C6H6NO5P (Fdd2): calculated and measured properties

Volume: lab: 9.93 Å³/atom (295 K, diffraction) | calculated: r2SCAN+rVV10 9.49 Å³/atom